Within rigid-ion Morse (force field), GeSi3O8 in No. 71 (+1.5% biaxial strain in the (001) plane) is found to have a strain energy per atom of 7.755 meV atom⁻¹ and a mean in-plane stress σ_∥ (positive = tensile) of 9.393 GPa.
A sheet of Al2PBr was studied in PBE+D3(BJ), where its ionization energy equals 4.67 eV.
Fe2CoNi in No. 123 was studied in GGA-PBE, where its net magnetic moment μ equals 1.90 μ_B/atom.
In3GaP4 in No. 8 (-0.75% biaxial strain in the (001) plane) was studied in GGA-PBE, where its hole conductivity effective mass (directional harmonic mean) equals 0.154 mₑ, its strain energy per atom equals 1.054 meV atom⁻¹ and its mean in-plane stress σ_∥ (positive = tensile) equals -0.872 GPa.
Within SevenNet-0 (machine-learned potential), nickel (Ni) in No. 225 is found to have an arithmetic mean of the Voigt and Reuss shear moduli of 83.35 GPa, a Young's modulus (Voigt–Reuss–Hill average) of 222.6 GPa, a single-crystal elastic constant C11 of 292.3 GPa, a single-crystal elastic constant C12 of 191.7 GPa and a single-crystal elastic constant C44 of 116.9 GPa. Experimentally, it has a shear modulus of 80 GPa, a Young's modulus of 210 GPa (approximate), a C11 of 246.5 GPa (fcc), a C12 of 147 GPa (single crystal, bulk value, ultrasonic) and a C44 of 124.2 GPa (single crystal, 298 K).
hexagonal GST225 in No. 164 (-1% uniaxial strain along [11-20]) was studied in DFT-LDA, where its computed lowest direct bandgap equals 0.240 eV. In the lab, unstrained Ge2Sb2Te5 (hexagonal, P-3m1) shows an optical gap of 0.5 eV.
FeNi3B2 in Fmm2 was studied in GGA-PBEsol (remark: not the ground state), where its lattice parameter a equals 4.169 angstrom, its cell length b equals 7.030 angstrom, its unit-cell parameter c equals 6.993 angstrom, its mass density equals 8.218 g cm⁻³, its average nearest-neighbor distance ⟨d_NN⟩ equals 2.107 angstrom and its shortest B nearest-neighbour distance equals 2.084 angstrom.
Within GGA-PBEsol, sylvanite (AuAgTe4) (+1.5% uniaxial strain along [010]) (remark: without LO-TO splitting) is found to have a top zone-centre optical mode of 170 1/cm. In experiments on unstrained AuAgTe4 (P2/c), the highest zone-centre phonon is 158 cm⁻¹ (300 K, polarized Raman).